Computed values

K-Mg-In compound KMg2In4 [#123] by PBEsol → electron-phonon resistivity at 300 K 12.9 uOhm cm
Ca-Mg-Ag compound CaMgAg5 [#119] by PBEsol → electron-phonon resistivity at 300 K 6.9 uOhm cm
TiV4B4P3 [P-6m2] by PBEsol → electron-phonon resistivity at 300 K 19.1 uOhm cm
La2PBr2 [#164] by r²SCAN → electron-phonon resistivity at 300 K 50.3 uOhm cm
BaZnSi [P63/mmc] by r²SCAN → electron-phonon resistivity at 300 K 60.2 uOhm cm
Li3Ni2Si2 [R-3m] by PBEsol → electron-phonon resistivity at 300 K 8.5 uOhm cm
Pt-Al compound PtAl5 [#140] by PBEsol → electron-phonon resistivity at 300 K 15.1 uOhm cm
CaAl2Ge2 [P-3m1] by PBEsol → electron-phonon resistivity at 300 K 53.6 uOhm cm
CsNi2In9 [P6/mmm] by r²SCAN → electron-phonon resistivity at 300 K 24.8 uOhm cm
ThCr2Si2-type Co2SrSi2 [#139] by PBEsol → electron-phonon resistivity at 300 K 18.1 uOhm cm
C15 Pt2Y by PBEsol → electron-phonon resistivity at 300 K 53.7 uOhm cm
TaNbC (tantalum niobium carbide) [#156] by r²SCAN → electron-phonon resistivity at 300 K 18.8 uOhm cm
KCeNi2P2 [P-3m1] by PBEsol → electron-phonon resistivity at 300 K 24.9 uOhm cm
NiBaGeN [#129] by r²SCAN → electron-phonon resistivity at 300 K 89.1 uOhm cm
Sr2RhH6 [Fm-3m] by PBEsol → electron-phonon resistivity at 300 K 14.0 uOhm cm
Ni2Po2Cl [#166] by PBEsol → electron-phonon resistivity at 300 K 26.4 uOhm cm
NaCa3N (sodium calcium nitride) [#194] by r²SCAN → electron-phonon resistivity at 300 K 13.1 uOhm cm
Pa2NiSi3 [P-6m2] by PBEsol → electron-phonon resistivity at 300 K 20.5 uOhm cm
Y-Cu-Al compound YCu3Al2 [#65] by r²SCAN → electron-phonon resistivity at 300 K 11.3 uOhm cm
Ta-Cr-Os compound Ta2CrOs [#225] by PBEsol → electron-phonon resistivity at 300 K 7.9 uOhm cm
Zr-Ru-Pd compound Zr2RuPd [#225] by PBEsol → electron-phonon resistivity at 300 K 32.1 uOhm cm
CaRuGe (calcium ruthenium germanide) [#129] by r²SCAN → electron-phonon resistivity at 300 K 47.9 uOhm cm
Ni3Mg2Si Laves phase by PBEsol → electron-phonon resistivity at 300 K 13.8 uOhm cm
MgTi4InC2 (magnesium titanium indium carbide) [#187] by PBEsol → electron-phonon resistivity at 300 K 18.3 uOhm cm
CsRhSb (cesium rhodium antimonide) [#129] by r²SCAN → electron-phonon resistivity at 300 K 41.5 uOhm cm
Li-Ir-Pt compound Li2IrPt [#187] by PBEsol → electron-phonon resistivity at 300 K 7.5 uOhm cm
Th2NiC2 [I4/mmm] by PBEsol → electron-phonon resistivity at 300 K 27.5 uOhm cm
Ti2AlN [P63/mmc] by r²SCAN → electron-phonon resistivity at 300 K 18.0 uOhm cm; vs experiment: resistivity = 39 μΩ cm (295 K)
LaCoSiH [P4/nmm] by r²SCAN → electron-phonon resistivity at 300 K 37.9 uOhm cm
LiYCu2Sb2 (lithium yttrium copper antimonide) [#164] by r²SCAN → electron-phonon resistivity at 300 K 43.2 uOhm cm
Mg-Ir-Al compound Mg2Ir3Al2 [#139] by r²SCAN → electron-phonon resistivity at 300 K 2.9 uOhm cm
SrPt3AlSi (strontium platinum aluminum silicide) [#187] by PBEsol → electron-phonon resistivity at 300 K 17.6 uOhm cm